First-principles data

compound  space group  theory  computed band gap [eV]  experiment
CaNiCoF6  P42nm  HSE  5.27  -
monoclinic Li₄GeIrO₆  C2  HSE  1.60  -
orthorhombic Na₃US₄  Cmmm  HSE  2.30  -
orthorhombic OsI₂F₂  Cmmm  HSE  1.66  -
tetragonal MnPd₁₄Au  P4/mmm  r²SCAN  0.00  -
orthorhombic Ba₄Y₂Cu₅FeO₁₄  Cmmm  r2SCAN+U  0.00  -
monoclinic ZnPtF₅  C2/c  HSE  2.90  -
rhombohedral YOF  R-3m  HSE  6.64  band gap 7.2 eV (powder)